- VRu3 in P6_3/mmc: vdW-DF-C09 calculated bandgap 0.00 eV
- Ba2N2Cl in C2/c: HISS (remark: doubtful: a missing or small moment may come from starting with too little spin, or none) calculated bandgap 0.00 eV
- PtNi2Al in I-4m2: vdW-DF-C09 calculated bandgap 0.00 eV
- RbBeCl3 in Cmc21: DD-RSH-CAM calculated bandgap 9.08 eV
- LiHfIrGe in F-43m, +4.5% shear strain between [001] and [110]: BEEF-vdW calculated bandgap 0.84 eV
- T-YNbO4: DFT (PBEsol) calculated bandgap 3.83 eV [experiment: YNbO4 (C2/c): optical gap = 4.4 eV (at an unstated temperature, from Tauc plots of transmittance, on a single crystal)]
- Mg2Zn2S3O in Cm: DFT (PBEsol) calculated bandgap 1.32 eV
- CdAlBiTe in Cm: TASK calculated bandgap 1.11 eV
- RaSrSTe in R3m: B3LYP calculated bandgap 3.02 eV
- Al6N2P3As in P3m1, on the lattice of Ga6N2P3As: HSE06 hybrid DFT calculated bandgap 0.33 eV
- Mg2PbSiSb4 in I-4, biaxial ε∥ = -0.8%, (001) plane: vdW-DF2 calculated bandgap 0.00 eV
- AgGaTe2 in I-42d: HISS calculated bandgap 1.64 eV [experiment: band gap = 1.32 eV (chalcopyrite, 300 K)]
- Sr6S5Se in C2/m: r2SCAN+D3(BJ)-ATM calculated bandgap 2.83 eV
- GaAsSSe3 in P1, on the lattice of InAsSSe3: GW (G₀W₀@r2SCAN) calculated bandgap 2.13 eV
- LaCuZnGe2 in I-4m2: HSE06 hybrid DFT calculated bandgap 0.00 eV
- RbLiTeF6 in P312: HISS calculated bandgap 5.62 eV
- YWO4 in C2/c: HSE03 (remark: doubtful: a missing or small moment may come from starting with too little spin, or none) calculated bandgap 0.00 eV
- Ta2Nb3VAsP5 in Cm: DFT-LDA calculated bandgap 0.00 eV
- ordered WS1.75Se0.25 in Cm: rev-vdW-DF2 calculated bandgap 0.95 eV
- GaAl3P3Sb in Cm, -2% [010] uniaxial strain: DFT (PBEsol) (remark: doubtful: the gap is so narrow that the bands may be crossed or inverted) calculated bandgap 0.12 eV
- wurtzite CdS in P6_3mc, -1.5% [1-100] uniaxial strain: HSE06 hybrid DFT calculated bandgap 1.94 eV [experiment: unstrained CdS (P63mc): band gap = 2.4 eV (bulk)]
- MoP2 in C2/m, at 12 GPa: HSE06 hybrid DFT calculated bandgap 0.00 eV [experiment: MoP2 (orthorhombic Cmc21) at ambient pressure: band gap = 0 eV (metallic, no gap)]
- BiSb3S4Te2 in Cm, -1% [010] uniaxial strain: PBEsol+D3(BJ) calculated bandgap 0.61 eV
- Al3GaS4F4 in P3m1: rVV10 calculated bandgap 3.25 eV
- NbVFe in Imma: HSE06 hybrid DFT calculated bandgap 0.00 eV
- Ti2V2Ru in R-3m: HSE06 hybrid DFT calculated bandgap 0.00 eV
- YIr2B2C in I4/mmm: HSE06 hybrid DFT calculated bandgap 0.00 eV
- dolomite-type CdMgC2O6: DFT-LDA calculated bandgap 3.87 eV
- wurtzite CdO in P63mc: r2SCAN meta-GGA calculated bandgap 0.18 eV [experiment: CdO (Fm-3m): optical gap = 2.5 eV (direct)]
- NaLaAuBi in F-43m: WC calculated bandgap 0.16 eV
- HgZnS2 in I-42d: HSE06 hybrid DFT calculated bandgap 1.61 eV
- chalcopyrite AgAlSe2 in I-42d: DFT (PBEsol) calculated bandgap 1.06 eV [experiment: band gap = 2.5 eV]